DFT results

Tersoff (force field) run on hexagonal diamond Si finished: atomic volume = 20.0 Å³ per atom [measured: Si (Fd-3m): volume = 20.02 Å³/atom (298 K, diffraction)]
PET-OMat-S (machine-learned potential) run on Sc3BSn in Pm-3m, no. 221, [111] axis strained uniaxially by +1% finished: E_strain = 0.922 meV atom⁻¹, applied uniaxial stress (σ > 0 for tension) = 1.471 GPa